DFT results

formula; space group; system; functional; result; measured
GeSi2O6; C2/c; -; r2SCAN; hole eff. mass (directional harmonic avg.) 2.287 m0; -
GeSc2Se2Te2; Imm2; at 2 GPa; r2SCAN; atomic volume 25.6 A^3/atom; -
trigonal Ta2NbTiN4; P3m1, #156; -0.5% biaxial strain in the (0001) plane; PBEsol; atomic volume 10.1 A^3/atom; -
ZnPbO2; -; 2D sheet; MACE-MPA-0 (machine-learned potential); lowest zone-center optical phonon frequency (negative if imaginary) 121.1 cm⁻¹; -
orthorhombic YCuOS; Pmm2, #25; -; MACE-MPA-0 (machine-learned potential); atomic volume 17.2 A^3/atom; -
tetragonal Ge2HfTiO6; I4mm, #107; -; WC; calculated smallest valence-to-conduction band gap at the same k-point 2.682 eV; -
orthorhombic MgGeSb2; Pna2_1, #33; -0.5% biaxial strain in the (001) plane; PET-OMat-S+D3(BJ) (machine-learned potential); atomic volume 31.0 A^3/atom; -
orthorhombic MgHgZnTe3; Imm2, #44; +2% uniaxial strain along [010]; PBEsol+U; CBM effective mass 0.07 m0; -
hcp Y; P63/mmc; -; r2SCAN; atomic volume 33.5 A^3/atom; volume 33.01 Å³/atom (diffraction)
wurtzite CuCl; -; -2% uniaxial strain along [11-20]; PBE+D4; atomic volume 19.0 A^3/atom; unstrained CuCl (P63mc): volume 21.25 Å³/atom (diffraction)
rhombohedral Sc2GaAlO6; R3, #146; -; PBEsol; CBM effective mass 2.34 m0; -
trigonal ordered In0.25Ga0.75S; P3m1, #156; -; GW (G0W0 from PBE); calculated bandgap 2.26 eV; -
tetragonal BaSrTi2O6; I4mm, #107; -; r2SCAN; calculated bandgap 2.25 eV; Ba0.5Sr0.5TiO3 (alloy, Pm-3m): optical gap 3.2 eV (film, spin-coated at 8000 rpm on Si, annealed at 850 C, Tauc plot from reflectance)
rhombohedral LuTeF; R-3m, #166; -; PW91; calculated smallest valence-to-conduction band gap at the same k-point 0.811 eV; -
hexagonal Al2NP; P-6m2, #187; -; r2SCAN; calculated smallest valence-to-conduction band gap at the same k-point 0.942 eV; -
tetragonal KCoO2; I-4, #82; -; PET-OMat-S (machine-learned potential); lowest zone-center optical phonon frequency (negative if imaginary) -50.77 cm⁻¹; -